{"compound": "TaPtS4", "space_group": "P2/m", "method": "rev-vdW-DF2", "volume [Å³/atom]": 20}
{"compound": "vacancy-ordered double perovskite Cs₂SnCl₆", "system": "P = 0.5 GPa", "method": "SCAN", "volume [Å³/atom]": 30, "measured": "Cs2SnCl6 (Fm-3m) at ambient pressure: volume 30.97 Å³/atom (diffraction)"}
{"compound": "N2 Ta1 Ti1", "space_group": "#123", "method": "GGA-PBE", "volume [Å³/atom]": 10}
{"compound": "WSSe", "space_group": "P3m1", "system": "+1.6% biaxial strain in the (0001) plane", "method": "rev-vdW-DF2", "volume [Å³/atom]": 20}
{"compound": "ordered In₀.₅Al₀.₂₅Ga₀.₂₅As₀.₇₅Sb₀.₂₅", "space_group": "#38", "system": "50% unlike-species pairs, Amm2 ordering", "method": "PET-MAD-S 1.6 (machine-learned potential)", "volume [Å³/atom]": 27}
{"compound": "2H-SnS₂", "system": "uniaxial strain ∥ [112̄0]: -2%", "method": "PBE+rVV10L", "volume [Å³/atom]": 23}
{"compound": "bcc Nb", "system": "(001) biaxial strain, ε = -0.75%", "method": "GGA-PBE", "volume [Å³/atom]": 18, "measured": "unstrained Nb (Im-3m): volume 18.56 Å³/atom (diffraction)"}
{"compound": "4H-Ge", "space_group": "P63/mmc", "system": "+1.5% biaxial strain in the (0001) plane", "method": "GGA-PBE", "volume [Å³/atom]": 25, "measured": "unstrained Ge (Fd-3m): volume 22.64 Å³/atom (298 K, diffraction)"}